DFT results

* tetragonal Hf9Ni11 (No. 87): r2SCAN+SOC density of states within about 0.4 eV of the Fermi level 0.602 states/eV per atom
* ZrIrAs (P4/nmm): r2SCAN meta-GGA density of states within about 0.4 eV of the Fermi level 0.560 states/eV per atom, energy relative to the F-43m order 473.6 meV/atom
* tetragonal Al3Co6Hf2Mo (No. 123): r2SCAN meta-GGA density of states within about 0.4 eV of the Fermi level 0.333 states/eV per atom, spin polarisation near the Fermi level 58.16 %, largest spin moment on one atom 1.400 μB
* monoclinic NiO4V (No. 13), at 3 GPa: r2SCAN meta-GGA density of states within about 0.4 eV of the Fermi level 0.292 states/eV per atom, spin polarisation near the Fermi level 82.48 %, largest spin moment on one atom 0.904 μB
* trigonal ordered TaW0.5Mo0.5Co4 (No. 156): optB88-vdW density of states within about 0.4 eV of the Fermi level 1.565 states/eV per atom, spin polarisation near the Fermi level -8.06 %, largest spin moment on one atom 0.800 μB
* trigonal ordered Hf0.75Ti0.25S1.25Se0.75 (No. 156): rev-vdW-DF2 density of states within about 0.4 eV of the Fermi level 0.172 states/eV per atom
* rhombohedral Al3In2Sb7Ti2 (No. 160): r2SCAN meta-GGA density of states within about 0.4 eV of the Fermi level 0.250 states/eV per atom, spin polarisation near the Fermi level 31.94 %, largest spin moment on one atom 1.121 μB
* orthorhombic manganese selenide (MnSe) (No. 63), on the lattice of TiSe: r2SCAN meta-GGA density of states within about 0.4 eV of the Fermi level 0.376 states/eV per atom, spin polarisation near the Fermi level -5.25 %, largest spin moment on one atom 4.336 μB
* orthorhombic AuCsTe3U (No. 63), +1.2% biaxial strain in the (010) plane: PBEsol+SOC density of states within about 0.4 eV of the Fermi level 0.939 states/eV per atom, largest spin moment on one atom 1.752 μB, largest orbital moment on one atom, in size 2.769 μB
* monoclinic PtSe6V2 (No. 12), spins alternating (010) planes: r2SCAN+D3(BJ) density of states within about 0.4 eV of the Fermi level 0.549 states/eV per atom, largest spin moment on one atom 1.337 μB, energy relative to the ferromagnetic start 123.0 meV per V atom
* orthorhombic CuMoNbTi (No. 47), +1.5% biaxial strain in the (001) plane: DFT-LDA density of states within about 0.4 eV of the Fermi level 0.908 states/eV per atom
* monoclinic Ca2Sc3Se6 (No. 12), on the lattice of Ca2Sc3S6: r2SCAN+D3(BJ)-ATM density of states within about 0.4 eV of the Fermi level 0.259 states/eV per atom
* monoclinic Nb9Ta2 (No. 12), +4.5% uniaxial strain along [001]: DFT (PBEsol) density of states within about 0.4 eV of the Fermi level 1.357 states/eV per atom, energy relative to the unstrained cell 9.445 meV/atom, uniaxial stress, positive in tension 3.484 GPa
* Ga6AlAsSb6 (R3m), +2% biaxial strain in the (0001) plane: vdW-DF2 density of states within about 0.4 eV of the Fermi level 0.076 states/eV per atom
* LaMnGe (Pmmn), spins up-up-down-down: r2SCAN meta-GGA density of states within about 0.4 eV of the Fermi level 0.647 states/eV per atom, largest spin moment on one atom 3.909 μB [expt.: LaMnGe (P4/nmm): ordered moment = 3.58 μB (for Mn, 2 K, neutron powder diffraction)]
* CuMoF6 (P63/mmc): DFT (PBEsol) density of states within about 0.4 eV of the Fermi level 0.501 states/eV per atom, spin polarisation near the Fermi level 70.31 %, largest spin moment on one atom 0.747 μB